Calculated properties

## rock-salt LaP (Fm-3m)
PBE+D3(BJ) results
volume: 27.0 Å³/atom
lab value: volume = 27.18 Å³/atom (diffraction)

## orthorhombic MgSiN2 (Pna2_1), uniaxially strained by -1.2% along [010]
PET-OMat-S (machine-learned potential) results
volume: 10.8 Å³/atom

## CuPt-ordered Ga2PAs (R3m)
GFN1-xTB (tight binding) results
remark: without LO-TO splitting
highest zone-center phonon: 304 cm-1

## NaLiGe2Ta2O10 (C2)
HSE06@PBE results
theoretical band gap: 5.30 eV